{"formula": "ZrSe2", "sg": "P63mc", "case": "sheet, 3 layers", "xc": "r2SCAN+D3(BJ)", "theoretical smallest direct gap [eV]": 1.320, "lab value": "bulk ZrSe2 (P-3m1): smallest direct gap = 1.61 eV"}
{"formula": "Ag5Al(010) slab", "sg": "Cmmm", "case": "film 18.1 angstroms in thickness", "xc": "SOGGA", "surface energy [J m⁻²]": 1.22}
{"formula": "Na3NbSe4", "sg": "I-43m", "case": "(001) surface, 14.7 Å film", "xc": "HSE06", "average nearest-neighbor distance ⟨d_NN⟩ [Å]": 2.639, "distance between the top and bottom atomic planes of the slab [Å]": 14.16, "shortest interatomic distance [Å]": 2.389}
{"formula": "Zr3Te", "case": "(110)-oriented film, approximately 10 Å thick", "xc": "r2SCAN", "electron work function [eV]": 3.77}
{"formula": "ZrPt4Hg3Au", "sg": "Fmm2", "xc": "r2SCAN-L", "remark": "doubtful: it includes the strain energy of another functional's geometry", "formation energy [eV per atom]": -0.08}
{"formula": "Sr2AsI", "case": "(11-20) film, about 9 Å thick (on the ordered crystal's own axes)", "xc": "r2SCAN", "conduction band minimum below the vacuum level [eV]": 2.02}
{"formula": "ScGa2AlO6", "sg": "C2/c", "xc": "SevenNet-l3i5+D3(BJ) (machine-learned potential)", "K_0 [GPa]": 168}
{"formula": "Rb3PtH5", "sg": "P4/mbm", "case": "neutral point defect V_H (6-fold site), 36-site supercell", "xc": "r2SCAN", "avg. 1NN radial relaxation around the defect (+ outward, − inward) [Å]": 0.072, "largest atomic shift in the host crystal [Å]": 0.107}
{"formula": "NiZnAs(001) slab", "sg": "P4/nmm", "case": "film 16.6 angstroms in thickness", "xc": "PBEsol", "electron work function [eV]": 4.57}
{"formula": "CaRuCoAs2", "sg": "I-4m2", "case": "(100) surface, 5.9 Å film", "xc": "PBEsol", "theoretical band gap E_g [eV]": 0.00}
{"formula": "Cd3In2O6", "sg": "R3m", "xc": "PBEsol", "formation energy [eV per atom]": -1.26}
{"formula": "Sr2CaAu", "sg": "Pnma", "case": "(100) surface, 11.9 Å film", "xc": "r2SCAN+D3(BJ)", "surface energy [J m⁻²]": 0.68}
{"formula": "Pd3S", "sg": "Cmcm", "xc": "r2SCAN+SOC", "electronic density of states near the Fermi level (within about 0.4 eV) [states/eV per atom]": 0.500}
{"formula": "Zn2CuAg", "sg": "Imma", "xc": "r2SCAN", "mass density [g/cm³]": 8.868, "average nearest-neighbor distance ⟨d_NN⟩ [Å]": 2.699, "unit-cell edge length a [Å]": 5.472, "lattice parameter b [Å]": 5.520, "unit cell dimension c [Å]": 7.493, "mean Ag–neighbor distance (12 nearest neighbors) [Å]": 2.715}
{"formula": "Sr2AuZn5", "sg": "P21/m", "case": "point defect Pd_Au, 1/4 substitution", "xc": "r2SCAN", "unit-cell edge length a [Å]": 4.482, "lattice parameter b [Å]": 9.142, "unit cell dimension c [Å]": 8.663, "average nearest-neighbor distance at the 3-coordinate dopant site [Å]": 2.639, "relative change in mean atomic volume [%]": -0.394}
{"formula": "VTe2H", "sg": "R3m", "xc": "HSE06+D3", "remark": "doubtful", "directional harmonic mean hole mass ⟨1/m_h*⟩⁻¹ [m₀]": 0.434}
{"formula": "ordered Hf0.5Ti1.5CAs(11-20) slab", "sg": "P3m1", "case": "film 4.8 angstroms in thickness", "xc": "r2SCAN", "theoretical band gap E_g [eV]": 0.00}
{"formula": "CdHg4ZnS6(010) slab", "sg": "Cm", "case": "film 6.1 angstroms in thickness", "xc": "r2SCAN", "theoretical band gap E_g [eV]": 1.52}
{"formula": "Ti5Mo3N4", "sg": "Pmm2", "case": "neutral N vacancy (next to 5 Mo and 1 Ti), 24-atom cell, from the pure elements", "xc": "PBEsol", "E_form [eV]": 2.21}
{"formula": "BaPdN", "sg": "P42/mmc", "case": "neutral H interstitial, 24-atom cell, from the pure elements", "xc": "HSE06", "remark": "doubtful: it includes the strain energy of another functional's geometry", "E_form [eV]": 0.35}
{"formula": "Mg2Cd3Se3Te2", "sg": "R3m", "xc": "PBEsol", "directional harmonic mean hole mass ⟨1/m_h*⟩⁻¹ [m₀]": 0.240}
{"formula": "Sc2Pt4AlGe(010) slab", "sg": "Amm2", "case": "film 8.8 angstroms in thickness", "xc": "PBEsol", "electron work function [eV]": 4.10}
{"formula": "Sc6RhTe2", "sg": "P31m", "xc": "PBEsol", "electronic density of states near the Fermi level (within about 0.4 eV) [states/eV per atom]": 1.045}
{"formula": "Cu3P2O8", "sg": "R3", "case": "point defect Sb_P (site 2 of 2), 1/4 substitution", "xc": "PBEsol", "remark": "not the ground state", "net spin magnetic moment per cell [Bohr magnetons]": 2, "largest atomic spin magnetic moment [Bohr magnetons]": 0.488}
{"formula": "Sc2Pt8As", "sg": "P4/mmm", "case": "neutral point defect V_Sc, 33-site supercell, all Δμ = 0 relative to the elemental phases", "xc": "BEEF-vdW", "remark": "doubtful: it includes the strain energy of another functional's geometry", "E_form [eV]": 5.12}
{"formula": "TiNb2Ge6", "sg": "C222", "xc": "r2SCAN", "formation energy [eV per atom]": -0.36}
{"formula": "Sn2GeSi2", "sg": "C2/m", "case": "Sb substituting for Ge, 1 in 6", "xc": "PBEsol", "substitution energy E_sub [eV]": 0.73}
{"formula": "GeSe2", "sg": "P41212", "xc": "HSE06", "theoretical band gap E_g [eV]": 2.07, "lab value": "GeSe2 (amorphous): optical gap = 2.2 eV (optical absorption)"}
{"formula": "V2P", "sg": "Pnma", "xc": "PBEsol", "electronic density of states near the Fermi level (within about 0.4 eV) [states/eV per atom]": 0.814}
{"formula": "TiGe", "sg": "Cmcm", "xc": "PBEsol", "electronic density of states near the Fermi level (within about 0.2 eV) [states/eV per atom]": 0.468, "Fermi velocity averaged over the Fermi surface [10⁵ m/s]": 2.810}
{"formula": "CsMgInAs2(010) slab", "sg": "C2/m", "case": "film 8.8 angstroms in thickness", "xc": "PBEsol", "conduction band minimum below the vacuum level [eV]": 3.11}
{"formula": "Sb4S2SeTe3", "sg": "Cm", "case": "sheet, 2 layers", "xc": "HSE06+D3(BJ)", "theoretical smallest direct gap [eV]": 0.539, "directional harmonic mean hole mass ⟨1/m_h*⟩⁻¹ [m₀]": 0.832}